First-principles data

With r²SCAN+rVV10, we obtain for C8H20Cl3NPd (space group C2/m) a conduction-band effective mass of 20.00 m0. Calculations on C17H15NO (space group P-1) with r²SCAN+rVV10 yield a conduction-band effective mass of 4.50 m0. Calculations on B2KO6Ta (space group Pmn21) with r²SCAN yield a conduction-band effective mass of 1.30 m0. With r²SCAN+rVV10, we obtain for C6H6ClNO2S (space group Cc) a conduction-band effective mass of 8.00 m0. Calculations on BaNiMo2O8 (barium nickel molybdenum oxide) (space group R-3) with r²SCAN+U yield a conduction-band effective mass of 8.60 m0. Calculations on Ba4AgCuO6 (barium silver copper oxide) (space group Cmcm) with r²SCAN yield a conduction-band effective mass of 4.50 m0. With r²SCAN+rVV10, we obtain for AgIn5S8 (space group C2) a conduction-band effective mass of 0.21 m0. As measured, AgIn5S8 (alloy, Fd-3m) has an electron mass of 0.2 m_e (fit to temperature-dependent Hall data). With r²SCAN+rVV10, we obtain for CdSb2O4 (space group C2/m) a conduction-band effective mass of 0.77 m0.